First-principles data

V4ZnAlC2 in P-6m2 by DFT-HSE06 -> calculated band gap 0.00 eV
In$_2$Ga$_2$STe$_3$(11$\bar{2}$0) surface in R3m, thickness t = 6.2 Å by HISS -> conduction band minimum below the vacuum level 4.22 eV
KCoCl$_3$, (10$\bar{1}$0) thin film, ~12 Å thick, indexed on the ordered crystal's axes by HISS -> highest spin moment of any atom 2.701 Bohr magnetons
AgRh5Se8 in I-4m2, neutral Rh vacancy (4-fold site), 28-atom cell by DFT-r2SCAN -> density of states within about 0.4 eV of the Fermi energy 0.542 states/eV per atom
Mo$_2$PtAl$_9$ in R3, neutral point defect $\mathrm{V_{Mo}}$ (next to 12 Al), 48-atom supercell, referenced to the pure elements by DFT-r2SCAN -> energy of formation 3.52 eV
OsRuP$_4$ in P2/m by BLYP -> calculated smallest direct gap 1.036 eV
BaCa2LaAg4 in R-3m, neutral Ca-on-La antisite, 32-atom cell by HSEsol -> density of states within about 0.4 eV of the Fermi energy 0.592 states/eV per atom
Ga$_3$BNP$_3$ in Amm2, neutral point defect $\mathrm{V_{N}}$, 48-atom supercell, referenced to the pure elements by PET-MAD-S 1.6 (machine-learned potential) -> energy of formation 2.38 eV
Pd$_3$AgZn in C2/m by DFT (LDA) -> density of states within about 0.4 eV of the Fermi energy 0.496 states/eV per atom
CaGa$_4$O$_7$ in C2/c by DFT (LDA) -> calculated widest band gap in the vicinity of the Fermi level 2.632 eV, calculated E$_{LUMO}$ − E$_{HOMO}$ 2.632 eV
Zr$_2$Ni$_2$GeSb in I$\bar{4}$2d by r²SCAN+rVV10 -> density of states within about 0.4 eV of the Fermi energy 0.380 states/eV per atom
TlHgInBr3Cl3 in P1 by DFT-r2SCAN (remark: doubtful: two programs disagree under PBEsol) -> effective mass of electrons 1.07 m_e
rock-salt yttrium monosulfide(001) surface in Fm$\bar{3}$m, thickness t = 13.6 Å by r²SCAN+SOC (remark: doubtful) -> vacuum work function 2.37 eV
HgAsP, (11$\bar{2}$0) thin film, ca. 9 Å thick, in the ordered crystal's own setting, outermost P sites occupied by N by DFT-HSE06 -> ionization potential 5.11 eV
In$_3$S$_4$ in Fd$\bar{3}$m by DFT-r2SCAN -> atomic volume 24.1 A^3/atom; vs measured: volume = 22.02 Å³/atom (diffraction)
cubic FeHfF$_6$, point defect $\mathrm{In_{Hf}}$, sublattice concentration 1/4 by DFT-r2SCAN -> density of states within about 0.4 eV of the Fermi energy 0.254 states/eV per atom, degree of spin polarisation around E$_F$ -100 %, M$_{tot}$ per cell 17 Bohr magnetons, highest spin moment of any atom 3.919 Bohr magnetons